DFT results

When platinum iridium nickel germanide (Pt$_{2}$IrNiGe$_{4}$) (Pm, No. 6) (1.5 GPa) is calculated with PET-OMat-S (machine-learned potential), the volume is 16 Å³ per atom.
When indium gallium aluminum nitride (In$_{2}$GaAl$_{3}$N$_{6}$) (Cm, No. 8) (under biaxial strain of +1.5% in the (001) plane, other dimensions fixed) is calculated with PBE+D3, the calculated band gap is 1.4 eV.
We ran PBE+D3(BJ) on Mo$_{2}$Se$_{3}$Te (P3m1, No. 156) (under biaxial strain of +1.6% in the (0001) plane, other dimensions fixed) and found that its mean distance to the nearest neighbour is 2.574 Å, its shortest distance from Mo to its first shell of neighbours is 2.540 Å and its longest distance from Mo to its first shell of neighbours is 2.711 Å.
When AlBP$_{2}$ (P3m1, No. 156) is calculated with DFT-PBEsol, the mean electron effective mass is 0.41 electron masses.
We ran DFT-PBE on Ga$_{2}$AlP$_{2}$As (P3m1, No. 156) and found that its volume is 22 Å³ per atom.
We ran hybrid DFT (HSE06) on Sn$_{2}$STe (Cm, No. 8) (uniaxially strained by -1% along [100]) and found that its calculated band gap is 0.0 eV.
We ran PBE+D3(BJ) on InBAlAs₃ (Cm, #8) and found that its calculated band gap is 0.4 eV.
We ran DFT-PBEsol on tin antimonide (SnSb) (Pmna, No. 53) (-1% (001) biaxial strain) and found that its lattice constant a is 5.941 Å, its lattice constant b is 11.64 Å, its lattice constant c is 3.168 Å, its density is 7.290 g/cm³, its mean distance to the nearest neighbour is 3.031 Å and its shortest distance from Sn to its first shell of neighbours is 3.010 Å. In experiments on unstrained SnSb (B1, Fm-3m), the density is 6.94 g/cm³.
When TlGeI$_{3}$ (R3m, No. 160) (uniaxially strained by +0.8% along [0001]) is calculated with HSE06@PBE, the calculated smallest direct gap is 1.355 eV.
When TaAl (P4/mmm) is calculated with DFT-PBEsol, the density of states within about 0.2 eV of the Fermi level is 0.368 states/eV per atom and the mean Fermi velocity is 5.708 10⁵ m/s.
When cubic TiH$_{2}$ is calculated with DFT-PBEsol, the density is 3.954 g/cm³, the mean distance to the nearest neighbour is 1.895 Å, the lattice constant a is 4.376 Å and the mean distance from the Ti site to its 8 nearest neighbours is 1.895 Å. In experiments on it, the density is 3.75 g/cm³ (fcc) and a = 4.454 Å (high-temperature form, above 37 C).
When K2NiF4-type K$_{2}$MnF$_{4}$ (+0.5% (001) biaxial strain) is calculated with DFT-PBEsol, the strain normal to the (001) plane is -0.376 %.
We ran SevenNet-l3i5 (machine-learned potential) on ruthenium manganese oxide (RuMnO$_{4}$) (Pmmm, No. 47) (-2% (001) biaxial strain) and found that its energy relative to the unstrained cell is 14.19 meV/atom and its mean in-plane stress, positive in tension is -11.81 GPa.
We ran SevenNet-l3i5+D3(BJ) (machine-learned potential) on Ge$_{2}$CO$_{2}$ (I$\bar{4}$m2, No. 119) (remark: doubtful: it relaxed to a cell whose proportions differ from the given one's by over 8%) and found that its bulk modulus is 38 GPa.
We ran DFT (r2SCAN) on ruthenium arsenide (RuAs) (Pnma, No. 62) (uniaxially strained by -3% along [001]) and found that its volume is 15 Å³ per atom.
When CsBa$_{2}$PCl$_{2}$ (P$\bar{6}$m2, No. 187) is calculated with PBEsol+D3(BJ) (remark: doubtful), the hole mass (harmonic mean over directions) is 3.551 m_e.
When marcasite-type RuP$_{2}$ is calculated with DFT-PBE, the calculated smallest direct gap is 0.933 eV.
We ran DFT (r2SCAN) on zirconium titanium silicide (Zr$_{3}$Ti$_{2}$Si$_{3}$) (P6$_{3}$/mcm, No. 193) and found that its volume is 18 Å³ per atom.
We ran PET-OMAD-S (machine-learned potential) on yttrium scandium nitride (YSc$_{2}$N$_{3}$) (Immm, No. 71) (8 GPa) and found that its volume is 12 Å³ per atom.
When Ga$_{2}$AsSb (P3m1, No. 156) (lattice parameters set to In$_{2}$AsSb values) is calculated with r2SCAN+D3(BJ) (remark: doubtful), the density of states within about 0.2 eV of the Fermi level is 0.043 states/eV per atom.
When paratellurite (TeO$_{2}$) is calculated with AM05, the volume is 15 Å³ per atom. In the lab, it shows a volume of 14.66 Å³/atom (diffraction).
We ran DFT (r2SCAN) on CuSn$_{3}$ intermetallic (Pm$\bar{3}$m, No. 221) (remark: doubtful: it includes the strain energy of another functional's geometry) and found that its formation energy is 0.4 eV per atom.
We ran DFT-PBEsol on gadolinium tantalum oxide (GdTaO$_{4}$) (P2/c, No. 13) and found that its volume is 12 Å³ per atom. As measured, it has a volume of 12.61 Å³/atom (diffraction).
We ran PBE0 on Bi2Sb4Se2Te7 (C2/m) (remark: doubtful: the step to a band edge, which was taken from another method's bands, may not hold here) and found that its calculated band gap is 0.5 eV.
We ran PBE+D3(BJ) on W3MoS8 (Imm2) (-3% uniaxial strain along [100]) and found that its volume is 17 Å³ per atom.
We ran DFT (LDA) on VNiGe2Si2 (F222) and found that its density of states within about 0.2 eV of the Fermi level is 0.784 states/eV per atom.
We ran vdW-DF-C09 on iron titanium oxide (FeTiO$_{3}$) (R3c, No. 161) (lattice parameters set to MnTiO$_{3}$ values) and found that its net magnetic moment is 0.0 μB per atom.
We ran SevenNet-l3i5+D3(BJ) (machine-learned potential) on BiSbSeTe2 (P1) (+4.5% shear strain between [100] and [001]) and found that its energy relative to the unstrained cell is 5.528 meV/atom and its shear stress is 1.269 GPa.
When rhombohedral BaTiO$_{3}$ (R3m, No. 160) is calculated with DFT-PBE (remark: doubtful: it includes the strain energy of another functional's geometry), the formation energy is -3.1 eV per atom. In the lab, BaTiO3 (P4mm) shows a formation enthalpy of -1660 kJ/mol, or -3.441 eV/atom (298 K, Barin's thermochemical tables).
We ran DFT-PBE on Hf2TiC3 (P-3m1) and found that its density of states within about 0.2 eV of the Fermi level is 0.146 states/eV per atom, its shear modulus (Hill average) is 177.6 GPa, its Young's modulus (Hill average) is 427.2 GPa, its elastic constant C11 is 473.0 GPa, its elastic constant C12 is 119.3 GPa and its elastic constant C13 is 127.9 GPa.
When scandium titanium nitride (ScTiN$_{2}$) (P4/mmm, No. 123) is calculated with SevenNet-0 (machine-learned potential), the volume is 11 Å³ per atom.
We ran DFT (LDA) on yttrium scandium tantalum oxide (YScTa$_{2}$O$_{8}$) (P2, No. 3) (+1% (001) biaxial strain) and found that its hole mass (harmonic mean over directions) is 2.323 m_e, its energy relative to the unstrained cell is 1.641 meV/atom and its mean in-plane stress, positive in tension is 2.217 GPa.